Simulation summary

Within GGA-PBE, CHfMoSi (space group R3m) is found to have a mean density of states in a window of roughly ±0.2 eV centred on EF of 0.406 states/eV per atom and a Fermi-surface average of vF of 3.693 10⁵ m/s. Within GGA-PBE, platinum diarsenide (PtAs2) (space group Pa-3) is found to have a B0 of 133 GPa. In the lab, it shows a bulk modulus of 224 GPa (cubic pyrite, powder, synchrotron X-ray diffraction in diamond anvil cell).